Computed values

Co4CuAgAl2 [Cmmm, No. 65] (+1.5% biaxial strain in the (001) plane) was studied in r2SCAN, where its volume per atom equals 12.8 Å3/atom. calcium antimonide (Ca3Sb2) [P-3m1, No. 164] was studied in PET-MAD-S 1.6 (machine-learned potential) (remark: doubtful: it relaxed to a cell whose proportions differ from the given one's by over 8%), where its volume per atom equals 33.9 Å3/atom. Within PET-MAD-S 1.6 (machine-learned potential), In6As5Sb [P3m1] is found to have a volume per atom of 29.4 Å3/atom. Zr3AlCN [P-3m1, No. 164] was studied in PET-OMAD-S (machine-learned potential), where its volume per atom equals 15.1 Å3/atom. Within HSE06+D3(BJ), 1T-NbSe2 [P-3m1] is found to have a volume per atom of 19.9 Å3/atom. In the lab, NbSe2 (P-6m2) shows a volume of 21.56 Å³/atom (diffraction). Within PBEsol, In4AuSb2As3 [Imm2, No. 44] is found to have a volume per atom of 29.6 Å3/atom. CsLiCu2Br4 [I222] was studied in mBEEF, where its volume per atom equals 34.4 Å3/atom. Within r2SCAN, MgZnGe2As4 [Pc, No. 7] is found to have a volume per atom of 23.6 Å3/atom. Within HISS+SOC, Sn3HgPb2S6 [P-31m, No. 162] is found to have a volume per atom of 24.6 Å3/atom. Within MACE-MPA-0+D3(BJ) (machine-learned potential), HfTiN2Br2 [P2/m, No. 10] is found to have a volume per atom of 17.8 Å3/atom. Cs2NaIrCl6 [Fm-3m, No. 225] (+0.8% uniaxial strain along [110]) was studied in PET-OMAD-S (machine-learned potential), where its volume per atom equals 26.6 Å3/atom. Within HISS+SOC, RbCaSbI6 [P312, No. 149] is found to have a volume per atom of 49.3 Å3/atom. Sn2Si3 [R3m] was studied in GFN1-xTB (tight binding), where its volume per atom equals 26.1 Å3/atom. Within rVV10, strontium diazenide (SrN2) [I4/mmm, No. 139] is found to have a volume per atom of 15.5 Å3/atom. Within PBEsol, Mo2GeN [P6_3/mmc, No. 194] (remark: doubtful: it relaxed to a cell whose proportions differ from the given one's by over 8%) is found to have a volume per atom of 12.7 Å3/atom. Within HSE06, Pd4Te7Se [P3m1, No. 156] is found to have a volume per atom of 23.9 Å3/atom. Rb2TeO2F4 [I4/m, No. 87] (-2.4% uniaxial strain along [001]) was studied in LDA, where its volume per atom equals 16.2 Å3/atom. ScCu4ZnAl2 [P4/mmm] was studied in MACE-MPA-0 (machine-learned potential), where its volume per atom equals 14.2 Å3/atom. TaGaSeCl4 [C2, No. 5] was studied in r2SCAN+SOC, where its volume per atom equals 28.3 Å3/atom. Within r2SCAN, hafnium oxide (HfO2) [P4_2/nmc, No. 137] (-1.2% biaxial strain in the (001) plane) is found to have a volume per atom of 10.7 Å3/atom. As measured, unstrained HfO2 (P21/c) has a volume of 11.53 Å³/atom (diffraction). Ti4O [Pm-3m, No. 221] was studied in r2SCAN+SOC, where its volume per atom equals 14.3 Å3/atom. Within HSE06, ZnInSn [P4/nmm] (remark: doubtful: it relaxed to a cell whose proportions differ from the given one's by over 8%) is found to have a volume per atom of 24.3 Å3/atom. Within vdW-DF-cx, SrMgHgN2 [I4mm, No. 107] is found to have a volume per atom of 16.9 Å3/atom. KH2N [P21/m] was studied in PET-MAD-S 1.6 (machine-learned potential), where its volume per atom equals 13.0 Å3/atom. When KH2N (P21/m) is measured, the volume is 13.86 Å³/atom (diffraction).